At the r2SCAN meta-GGA level, orthorhombic Al1 Sn1 V4 (Cmmm) shows a volumetric mass density of 6.32 g/cm^3, an energy relative to the most stable decomposition products of 31 meV per atom, a cohesive energy E_c of 4.45 eV atom⁻¹ and a density of states at the Fermi level of 0.82 per eV per atom.
At the HSE06 hybrid DFT level, monoclinic Al2 I1 Li1 Te3 (Cm) shows a computed band gap of 2.69 eV.
At the the RPA on formation and cohesion (on r²SCAN's orbitals) level, corundum (Al₂O₃) shows a formation energy in the random phase approximation of -3.41 eV atom⁻¹ and a RPA cohesive energy of 6.17 eV atom⁻¹. In the lab, it shows a formation enthalpy of -1675.7 kJ/mol (corundum, single crystal, 298.15 K, combustion calorimetry) and a cohesive energy of 3052 kJ/mol (α, 0 K, from formation enthalpies).
At the r2SCAN meta-GGA level, cubic Co1 Li1 Sn1 Ti1 (F4̄3m) shows an incompressibility of 132 GPa.
According to QSGW with the vertex, BaGa2SiSe6 (P1) has a bandgap E_g (QSGW + vertex) of 3.83 eV and a minimum direct band gap from QSGW with vertex corrections of 3.83 eV. In the lab, BaGa2SiSe6 (alloy, R3) shows a band gap of 2.88 eV. In the lab, BaGa2SiSe6 (trigonal, R3) shows a band gap of 2.88 eV.
At the DFT (PBEsol) level, the (012) surface of Fe13Ge2 (P-1) shows an E_vac − E_F of 4.57 eV.
According to r²SCAN+rVV10, a monoclinic Ga2 Te3(133̄) slab (Cc) has a specific surface energy of 0.49 J/m2.
At the r²SCAN+DMFT at 600 K with a fixed double counting, paramagnetic level, tetragonal Fe9 La1 Si4 (I4/mcm) shows an E_g (DMFT, paramagnetic) of 0.0 eV, a maximum root-mean-square z component of the instantaneous local moment in DMFT of 2.01 μB and a maximum single-axis long-lived local moment of the paramagnetic phase from DMFT of 1.00 μB.
According to r2SCAN meta-GGA, V2PtN (P63/mmc) has an E_form of -0.94 eV atom⁻¹.
According to r2SCAN meta-GGA, NaInW2O8 (P2/c) has a shear modulus of 46 GPa and a Young's modulus of 118 GPa.
According to r2SCAN meta-GGA, SrAs2O6 (P-31m) has an average volume per atom of 12.5 A^3/atom.
At the HSE06 hybrid DFT level, RbAg2Br3 (Cmcm) shows a computed band gap of 3.18 eV.
At the r²SCAN+rVV10 level, an orthorhombic Al4 C4 Si1(011) slab (Pnma) shows a valence band maximum below the vacuum level of 4.29 eV.
According to DFT (PBEsol), orthorhombic Co1 Cu1 Ge2 Mn1 (Pmma) has an average volume per atom of 12.8 A^3/atom.
According to QSGW, trigonal Cd3 S1 Se2 (P3m1) has a computed band gap of 2.30 eV.
According to r2SCAN meta-GGA, tetragonal Al1 Fe3 Ni4 (I4/mmm) has an incompressibility of 185 GPa.
At the AFQMC on cohesion (against r²SCAN) level, matlockite-type SrClF shows an AFQMC correction to E_coh of -0.02 eV atom⁻¹.
At the r2SCAN meta-GGA level, an orthorhombic Co3 Mn2 Si1(001) slab (Cmmm) shows a specific surface energy of 2.41 J/m2.
According to r2SCAN meta-GGA, orthorhombic Co3 Er1 Fe2 (Cmmm) has an average volume per atom of 14.1 A^3/atom.
According to r2SCAN meta-GGA, rhombohedral Ca1 F6 Ir1 (R3̄) (remark: the magnetic order is undecided) has a largest site-resolved magnetic moment of 0.52 μB, a magnetization of 0.10 T and an energetic preference for ferromagnetism over the lowest-lying alternative ordering of 0.0 meV per magnetic atom.
According to r²SCAN+rVV10, the (11-26) surface of AgTaF6 (R-3) has a specific surface energy of 0.28 J/m2.
At the r2SCAN meta-GGA level, an orthorhombic Ca1 Mg1 Pd1(210) slab (Pnma) shows a specific surface energy of 0.83 J/m2.
At the r2SCAN meta-GGA level, orthorhombic Ce1 Pd1 Sn1 (Pnma) shows an average volume per atom of 23.8 A^3/atom. Measurements on Ce1 Pd1 Sn1 (Pnma) find a volume of 23.61 Å³/atom (diffraction).
At the G0W0@HSE06 level, tetragonal ordered Mg₀.₅Hg₀.₅Se (I4̄2d) shows a smallest direct quasiparticle gap from G0W0 on top of HSE06 of 2.22 eV and an E_g^dir − E_g (HSE06+G0W0) of 0.00 eV.
According to DFT (PBEsol), tetragonal Ga2 Ge1 Te1 (I4̄2d) has a volumetric mass density of 5.37 g/cm^3 and an energy relative to the most stable decomposition products of -1 meV per atom.
According to r²SCAN+U, orthorhombic Ba1 Gd2 Ni1 O5 (Immm) has an average volume per atom of 14.1 A^3/atom. As measured, Ba1 Gd2 Ni1 O5 (Immm) has a volume of 14.07 Å³/atom (diffraction).
At the r2SCAN meta-GGA level, a tetragonal Hf4 Ni3 P8(114) slab (P4̄m2) (no spin) shows a specific surface energy of 1.35 J/m2.
According to r2SCAN meta-GGA, tetragonal C4 Mo1 Zr4 (I4/m) has an E_form of -0.77 eV atom⁻¹.
At the r2SCAN meta-GGA level, an orthorhombic Al1 B1 Mn1(170) slab (Cmcm) shows an E_vac − E_F of 4.38 eV.
At the r2SCAN meta-GGA level, La2CCl (R-3m) shows an incompressibility of 68 GPa.
At the AFQMC on cohesion (with the RPA's size correction) level, β-PtO₂ (Pnnm) shows an auxiliary-field QMC cohesive energy E_coh of 4.39 eV atom⁻¹ and a proportion of the cohesion energy arising from correlation effects of 69 %.
According to r²SCAN+rVV10, rock-salt BaSe (Fm3̄m) has an average volume per atom of 36.1 A^3/atom. In the lab, it shows a volume of 35.94 Å³/atom (diffraction).